Simulation summary

ZnAg₃ (space group Cmmm); PET-OMat-S (machine-learned potential) (remark: without LO-TO splitting); highest Γ-point phonon frequency: 180 1/cm
4H-zinc selenide (space group P6₃mc); PET-OMAD-S (machine-learned potential) (remark: without LO-TO splitting); highest Γ-point phonon frequency: 234 1/cm [experiment: ZnSe (zinc blende, F-43m): highest zone-centre phonon 205 cm⁻¹ (powder, 300 K, Raman scattering)]
MnFe₂ (space group P3̄m1); PET-OMat-S (machine-learned potential) (remark: without LO-TO splitting); highest Γ-point phonon frequency: 237 1/cm
Y2CH2 (space group I-4m2); PET-OMAD-S (machine-learned potential) (remark: without LO-TO splitting); highest Γ-point phonon frequency: 1456 1/cm
Al₂PAs (space group P3m1); PET-OMAD-S (machine-learned potential) (remark: without LO-TO splitting); highest Γ-point phonon frequency: 410 1/cm
Pt₂Ni₂GeSi₃ (space group Pm); PET-OMat-S (machine-learned potential) (remark: without LO-TO splitting); highest Γ-point phonon frequency: 393 1/cm
magnesium metastannate (space group R3̄), with the lattice vectors of MgTiO₃; PBE (remark: without LO-TO splitting); highest Γ-point phonon frequency: 693 1/cm
HfZrC2 (space group P4/mmm), -3.6% uniaxial strain along [001]; PBEsol (remark: without LO-TO splitting); highest Γ-point phonon frequency: 634 1/cm
Al2AsSb (space group R3m), +2% uniaxial strain along [11-20]; PET-MAD-S 1.6 (machine-learned potential) (remark: without LO-TO splitting); highest Γ-point phonon frequency: 352 1/cm
NbW₂Ga₆ (space group C222); PET-MAD-S 1.6 (machine-learned potential) (remark: without LO-TO splitting); highest Γ-point phonon frequency: 260 1/cm
Mg₂PBr (space group R3m); PET-OMat-S+D3(BJ) (machine-learned potential) (remark: without LO-TO splitting); highest Γ-point phonon frequency: 414 1/cm
GaAlN₂ (space group R3m), +2% (0001) biaxial strain; PBE (remark: without LO-TO splitting); highest Γ-point phonon frequency: 679 1/cm
K2NaAlF6 (space group Fm-3m); r2SCAN (remark: without LO-TO splitting); highest Γ-point phonon frequency: 591 1/cm [experiment: highest zone-centre phonon 590 cm⁻¹ (infrared band)]
tetragonal yttrium oxychloride (space group P4/nmm); PBE (remark: without LO-TO splitting); highest Γ-point phonon frequency: 504 1/cm
rock salt scandium bismuthide, uniaxial strain ε = +0.5% along [111]; PBE (remark: without LO-TO splitting); highest Γ-point phonon frequency: 181 1/cm
calcium titanate (space group P4mm); PBEsol (remark: without LO-TO splitting); highest Γ-point phonon frequency: 652 1/cm
NaLiSiH₆ (space group F4̄3m), uniaxial strain ε = +0.5% along [111]; PBE (remark: without LO-TO splitting); highest Γ-point phonon frequency: 1895 1/cm
InGaAlSb3 (space group P3m1); PBE (remark: without LO-TO splitting); highest Γ-point phonon frequency: 302 1/cm
ZnSiSb₂ (space group P3m1); PET-OMAD-S (machine-learned potential) (remark: without LO-TO splitting); highest Γ-point phonon frequency: 355 1/cm
Sn₄ZnSe₅ (space group I4/mmm); PET-OMAD-S (machine-learned potential) (remark: without LO-TO splitting); highest Γ-point phonon frequency: 183 1/cm
InGaN₂ (space group P3m1), +1% (0001) biaxial strain; PBE (remark: without LO-TO splitting); highest Γ-point phonon frequency: 610 1/cm
Al₃P₂As (space group P3m1); PET-MAD-S 1.6 (machine-learned potential) (remark: without LO-TO splitting); highest Γ-point phonon frequency: 440 1/cm
Ba₂SrTi₃O₉ (space group Cm); MACE-MPA-0+D3(BJ) (machine-learned potential) (remark: without LO-TO splitting); highest Γ-point phonon frequency: 791 1/cm
CdZnTe₂ (space group R3m), -1.2% (0001) biaxial strain; PET-OMat-S (machine-learned potential) (remark: without LO-TO splitting); highest Γ-point phonon frequency: 166 1/cm
InGaS₂ (space group P6̄m2); LDA (remark: without LO-TO splitting); highest Γ-point phonon frequency: 350 1/cm
LuGaAl₂O₆ (space group R3); PBEsol (remark: without LO-TO splitting); highest Γ-point phonon frequency: 694 1/cm
CdSiN2 (space group R3m), on the lattice of ZnSiN2; PBE (remark: without LO-TO splitting); highest Γ-point phonon frequency: 1197 1/cm
gamma-lithium metaborate, uniaxial strain ε = -1% along [001]; PBEsol (remark: without LO-TO splitting); highest Γ-point phonon frequency: 959 1/cm
GeScSbSe₄ (space group I4̄m2); PET-OMat-S (machine-learned potential) (remark: without LO-TO splitting); highest Γ-point phonon frequency: 249 1/cm
Re2SSe3 (space group P-3m1); PBE+D3(BJ) (remark: without LO-TO splitting); highest Γ-point phonon frequency: 360 1/cm
chalcopyrite zinc tin arsenide, P = 1.5 GPa; PBE (remark: without LO-TO splitting); highest Γ-point phonon frequency: 235 1/cm
Ga₂Al₄NAs₅ (space group P3m1); GFN1-xTB (tight binding) (remark: without LO-TO splitting); highest Γ-point phonon frequency: 568 1/cm